Calculated properties

Task: estimate the PBEsol result for tetragonal CsAuCl$_3$ perovskite (#139) (under uniaxial strain of +2.4% in the [001] direction).
Answer: lattice constant a 7.306 Å, lattice constant c 11.09 Å, density 4.895 g/cm³, mean distance to the nearest neighbour 2.592 Å, shortest distance from Au to its first shell of neighbours 2.302 Å and longest distance from Au to its first shell of neighbours 2.330 Å
In experiments on unstrained CsAuCl3 (K7_6, I4/mmm), a = 7.51, c = 10.89 Å.

Q: What does PBE give for NaLiClBr (#160)?
A: The lattice constant a is 3.950 Å, the lattice constant c is 19.56 Å, the density is 2.738 g/cm³, the mean distance to the nearest neighbour is 2.743 Å, the shortest distance from Na to its first shell of neighbours is 2.817 Å and the longest distance from Na to its first shell of neighbours is 2.956 Å.

Q: What does PBEsol give for t-zirconium(IV) oxide (biaxial ε$_∥$ = -1%, (001) plane)?
A: The lattice constant a is 3.551 Å, the lattice constant c is 5.199 Å, the density is 6.242 g/cm³, the mean distance to the nearest neighbour is 2.067 Å, the shortest distance from O to its first shell of neighbours is 2.067 Å and the longest distance from O to its first shell of neighbours is 2.067 Å.
Measurements on unstrained ZrO2 (tetragonal, P42/nmc) find a = 5.11 Å (face-centred fluorite-type cell) and a density of 6.1 g/cm³.

Task: estimate the PBE result for molybdenum mononitride (#194) (under 4 GPa pressure).
Answer: lattice constant a 2.848 Å, lattice constant c 11.38 Å, density 9.136 g/cm³, mean distance to the nearest neighbour 2.159 Å, shortest distance from Mo to its first shell of neighbours 2.143 Å and longest distance from Mo to its first shell of neighbours 2.207 Å
When MoN (hexagonal) at ambient pressure is measured, the density is 9.18 g/cm³ (theoretical density).

Q: What does PBE give for Ga$_3$Al$_3$N$_5$P (#156) (under uniaxial strain of -1% in the [1-100] direction)?
A: The lattice constant a is 3.244 Å, the lattice constant c is 16.22 Å, the density is 4.366 g/cm³, the mean distance to the nearest neighbour is 1.971 Å, the shortest distance from P to its first shell of neighbours is 2.223 Å and the longest distance from P to its first shell of neighbours is 2.386 Å.

Q: What does PBE give for InAlO$_3$ (#8)?
A: The lattice constant a is 12.14 Å, the lattice constant b is 3.131 Å, the lattice constant c is 6.470 Å, the density is 5.358 g/cm³, the mean distance to the nearest neighbour is 1.917 Å and the β of the conventional cell is 106.9 °.

Q: What does PBEsol give for rutile-type chromium(IV) oxide (biaxial ε$_∥$ = -0.8%, (110) plane)?
A: The lattice constant a is 4.390 Å, the lattice constant c is 2.871 Å, the density is 5.041 g/cm³, the mean distance to the nearest neighbour is 1.879 Å, the shortest distance from Cr to its first shell of neighbours is 1.870 Å and the longest distance from Cr to its first shell of neighbours is 1.892 Å.
When unstrained CrO2 (P42/mnm) is measured, the density is 4.9 g/cm³. When unstrained CrO2 (tetragonal, P42/mnm) is measured, a = 4.41, c = 2.91 Å.

Task: estimate the LDA result for Hf$_2$ZrNbO$_8$ (#25) (biaxial ε$_∥$ = -2.4%, (010) plane).
Answer: lattice constant a 3.442 Å, lattice constant b 3.594 Å, lattice constant c 9.834 Å, density 9.134 g/cm³, mean distance to the nearest neighbour 2.047 Å and shortest distance from Hf to its first shell of neighbours 2.039 Å

Q: What does PBEsol give for InBSb$_2$ (#156) (biaxial ε$_∥$ = -0.8%, (11-20) plane)?
A: The lattice constant a is 4.032 Å, the lattice constant c is 7.085 Å, the density is 6.089 g/cm³, the mean distance to the nearest neighbour is 2.420 Å, the shortest distance from In to its first shell of neighbours is 2.713 Å and the longest distance from In to its first shell of neighbours is 2.782 Å.

Task: estimate the PBE result for cadmium dolomite (MgCdC$_2$O$_6$).
Answer: lattice constant a 4.846 Å, lattice constant c 15.85 Å, density 3.967 g/cm³ and mean distance to the nearest neighbour 1.485 Å
When it is measured, a = 4.782, c = 15.697 Å (powder XRD).

Task: estimate the PBE+D3(BJ) result for WVS3Se (P3m1).
Answer: lattice constant a 3.177 Å, lattice constant c 12.10 Å, density 6.434 g/cm³ and mean distance to the nearest neighbour 2.393 Å

Task: estimate the PBE result for Pt2CuAl (P4/mmm).
Answer: lattice constant a 3.998 Å, lattice constant c 3.532 Å, density 14.14 g/cm³, mean distance to the nearest neighbour 2.667 Å, shortest distance from Al to its first shell of neighbours 2.667 Å and longest distance from Al to its first shell of neighbours 2.827 Å